DFT results

Within WC, rock-salt PbSe [Fm-3m] (+2.25% biaxial strain in the (001) plane) is found to have a V/N of 29 Å³ per atom. In the lab, unstrained PbSe (Fm-3m) shows a volume of 28.71 Å³/atom (diffraction).
Within PBEsol, scheelite SrWO4 [I41/a] is found to have a V/N of 14 Å³ per atom.
InAl2N2Sb [I-4m2] was studied in PBE, where its V/N equals 18 Å³ per atom.
cubic Cs2ZrCl6 [Fm-3m] was studied in PET-MAD-S 1.6 (machine-learned potential), where its V/N equals 32 Å³ per atom. As measured, Cs2ZrCl6 (Fm-3m) has a volume of 31.31 Å³/atom (diffraction).
AgAl [P213] was studied in optB86b-vdW, where its V/N equals 17 Å³ per atom. As measured, AgAl (R-3m) has a volume of 17.18 Å³/atom (diffraction).
Within r2SCAN, hexagonal SrAlSi [P-6m2] is found to have a V/N of 25 Å³ per atom.
L12 Pt3Cd was studied in r2SCAN, where its V/N equals 16 Å³ per atom.
Within PBEsol, tetragonal InAl2NAs2 [I-4m2] is found to have a V/N of 19 Å³ per atom.
C15 YPt2 was studied in r2SCAN, where its V/N equals 19 Å³ per atom. When it is measured, the volume is 18.22 Å³/atom (diffraction).
Within PET-MAD-S 1.6+D3(BJ) (machine-learned potential), magnesite (MgCO3) [R-3c] (under biaxial strain of -0.5% in the (0001) plane) is found to have a V/N of 9 Å³ per atom. When unstrained MgCO3 (R-3c) is measured, the volume is 9.30 Å³/atom (diffraction).
Within Buckingham (force field), anatase (TiO2) (P = 4.5 GPa) is found to have a V/N of 11 Å³ per atom. Experiment gives TiO2 (I41/amd) at ambient pressure a volume of 11.36 Å³/atom (diffraction).
cubic CaF2 [Fm-3m] (under biaxial strain of +1% in the (111) plane) was studied in PET-OMat-S (machine-learned potential), where its V/N equals 14 Å³ per atom. In experiments on unstrained CaF2 (Fm-3m), the volume is 13.59 Å³/atom (diffraction).